Calculated properties

Al2O3 (#148) (-1% [0001] uniaxial strain) was studied in PBE+D3(BJ), where its cell volume per atom equals 9.0 Å3/atom. In the lab, unstrained Al2O3 (R-3c) shows a volume of 8.50 Å³/atom (diffraction). Within DFT-PBEsol, VAlO3 (#155) is found to have a formation enthalpy of -2.66 eV atom⁻¹. Hf2CS2 (#139) was studied in PBE+D3(BJ) (remark: doubtful), where its DOS near E_F (about ±0.2 eV) equals 0.075 states/eV per atom. Within PBE+D3(BJ), PbGe3 (#156) (remark: without LO-TO splitting) is found to have a maximum zone-center phonon frequency (no LO-TO splitting) of 240 cm-1. B4AlP4As (#44) was studied in DFT-PBEsol, where its formation enthalpy equals -0.25 eV atom⁻¹. Within PET-OMAD-S+D3(BJ) (machine-learned potential), YSc5GaN7 (Cm) (+1.6% biaxial strain in the (001) plane) is found to have a strain energy per atom of 7.319 meV/atom and a direction-averaged in-plane stress σ_ip (positive for tension) of 6.406 GPa. VCuBr2F (#10) was studied in HSE03, where its magnetic moment equals 0.00 μB/atom. Within DFT-PBE, LaZnGa (P-6m2) is found to have a DOS near E_F (about ±0.2 eV) of 0.925 states/eV per atom and an avg. Fermi velocity v_F of 3.236 10⁵ m/s. Si2O3H2 (#148) (+1.2% [0001] uniaxial strain) was studied in PET-OMAD-S+D3(BJ) (machine-learned potential), where its cell volume per atom equals 11.6 Å3/atom. Measurements on unstrained Si2O3H2 (R-3) find a volume of 13.20 Å³/atom (diffraction). Within SevenNet-0 (machine-learned potential), In4Al2NSb5 (#156) (remark: without LO-TO splitting) is found to have a maximum zone-center phonon frequency (no LO-TO splitting) of 514 cm-1. Within DFT-PBE, Hg6SeS2Te3 (P31m) is found to have a cell volume per atom of 32.5 Å3/atom. TiPdSi2 (#26) (-1.2% [001] uniaxial strain) was studied in DFT-PBE, where its DOS near E_F (about ±0.2 eV) equals 0.434 states/eV per atom, its strain energy per atom equals 0.551 meV/atom and its stress along the uniaxial loading direction (positive for tension) equals -0.987 GPa.